DFT results

* ordered Mg0.5Cd0.5O (space group R-3m, #166), +2% equibiaxial strain in (0001), other strain components zero: PBEsol ΔE vs. the undeformed cell 8.618 meV/atom, mean in-plane stress (negative in compression) 6.187 GPa
* BaSrAuO2I (space group C2/m, #12): r2SCAN density 5.998 g/cm³, average nearest-neighbor distance 2.421 Å, length of lattice vector a 20.68 Å, length of lattice vector b 4.241 Å, lattice parameter c 7.390 Å, angle between the a and c axes of the conventional cell 96.96 degrees
* HfSe3 (space group P21/m): r²SCAN+D3(BJ) length of lattice vector a 5.398 Å, length of lattice vector b 3.724 Å, lattice parameter c 9.456 Å, density 7.321 g/cm³, average nearest-neighbor distance 2.531 Å, angle between the a and c axes of the conventional cell 97.57 degrees [observed: a = 5.379 Å (295 K, powder X-ray diffraction, on the paper's own axes)]
* Ta4MoC4 (space group I4/m, #87): HSE06 calculated E_g 0.0 eV
* AgPt2Ga (space group I4/mmm, #139): r2SCAN density 15.37 g/cm³, average nearest-neighbor distance 2.745 Å, length of lattice vector a 4.096 Å, lattice parameter c 7.313 Å, average distance from the Ag site to its 12 nearest neighbors 2.795 Å
* hexagonal InGaO3 (space group P6_3/mmc, #194), at 3 GPa: HSE06 calculated minimum direct band gap 3.667 eV [observed: InGaO3 (β-Ga2O3 type, C2/m) at ambient pressure: band gap 3.3 eV (approximate)]
* Mg2CdZnO4 (space group P4mm, #99), under biaxial strain of -3% in the (001) plane: PBEsol on HSE06 bands + SOC electron mobility (directional average, 300 K) 119.5 cm²/Vs, μ_n (∥ strain plane, avg., 300 K) 139.2 cm²/Vs, 300 K electron mobility, perpendicular to the plane of strain 80.28 cm²/Vs
* LuInSe2 (space group R3m, #160), under biaxial strain of +1% in the (0001) plane: PBEsol lowest zone-center optical phonon frequency (negative if imaginary) 45.19 cm⁻¹
* Cu2Ag2In (space group Cm, #8): SG4 N(E) within ~0.4 eV of E_F 0.278 states/eV per atom, mixing energy relative to Ag4In and Cu4In in the I4/m structure 52.67 meV/atom
* InGa3Al3P7 (space group R3m, #160): PBEsol electron effective mass m* 0.37 m0
* Cu2Au2Ag (space group C2/c, #15): AM05 (remark: doubtful: it includes the strain energy of another functional's geometry) mixing energy relative to Au4Ag and Cu4Ag in the Immm structure -29.35 meV/atom
* Cd5S2Se2Te (space group I-4m2, #119): Stillinger-Weber (force field) elastic stiffness constant C44 35.45 GPa, ν (Hill average) 0.259, aggregate compressional wave velocity V_P 4.138 km s⁻¹, speed of sound (shear waves, polycrystal) 2.359 km s⁻¹, Debye temperature from elastic constants 258.1 K
* TaNb2W2Ti (space group Cmmm, #65): r2SCAN N(E) within ~0.2 eV of E_F 1.088 states/eV per atom, free-carrier plasma energy averaged over all directions 6.008 eV, product of resistivity and electron mean free path, averaged over directions 7.062 10⁻¹⁶ Ω m²
* ordered Mg0.5Hg0.5S (space group Cm, #8): HSE06 volume 22 Å^3/atom
* Heusler MnPd2In: LAK E_f -0.5 eV/atom
* GaAl3P3Sb (space group Cm, #8): PBEsol (remark: without LO-TO splitting) highest Γ-point phonon frequency 420 cm⁻¹
* CuCNSe (space group R3m, #160), at the lattice parameters of CuCNS: PBEsol calculated minimum direct band gap 2.103 eV
* Ir4NiPd3Si4 (space group I-42m): PBEsol (remark: without LO-TO splitting) highest Γ-point phonon frequency 468 cm⁻¹
* BeIn2SnAs2P2 (space group C2, #5), at 1 GPa: LDA volume 23 Å^3/atom
* ordered Ge0.375Si0.625 (space group R3m, #160): GFN1-xTB (tight binding) (remark: without LO-TO splitting) highest Γ-point phonon frequency 440 cm⁻¹
* beta-TeO3: HSE06 calculated E_g 2.9 eV [observed: band gap 3.25 eV (VF3-type rhombohedral (phase I, beta-TeO3), powder)]
* ScHfN2 (space group P6_3/mmc, #194): PBEsol E_f -2.0 eV/atom
* CdTi2Mo (space group P4/mmm): PBEsol E_f -0.1 eV/atom
* Ca4N2ClI (space group P-6m2, #187): GLLB-SC calculated minimum direct band gap 4.554 eV
* Cu2VS4 (space group P-42m): r²SCAN+D3(BJ) volume 20 Å^3/atom
* YScAu2Ga2 (space group C2/m, #12): HSE06 calculated E_g 0.0 eV
* BAlNP (space group Pmc2_1, #26): r2SCAN calculated E_g 0.0 eV
* BaRuCuGe2 (space group I-4m2, #119): PBEsol volume 20 Å^3/atom
* WRu3Al2 (space group P4/mmm), -1% biaxial strain in the (100) plane: r2SCAN N(E) within ~0.2 eV of E_F 0.468 states/eV per atom, mean in-plane stress (negative in compression) -3.893 GPa
* CdZn5S4Se2 (space group P3m1, #156): Stillinger-Weber (force field) volume 22 Å^3/atom
* CaZrTeO6 (space group P312, #149): PBEsol (remark: doubtful) hole conductivity effective mass (directional harmonic mean) 8.636 m0
* Ti2Pt2SnSi (space group R3m, #160): PBEsol on HSE06 bands + SOC hole mobility μ_h at 300 K (averaged over directions) 69.52 cm²/Vs, hole mobility in the ab plane at 300 K 93.77 cm²/Vs, hole mobility μ_h along [001] at 300 K 21.03 cm²/Vs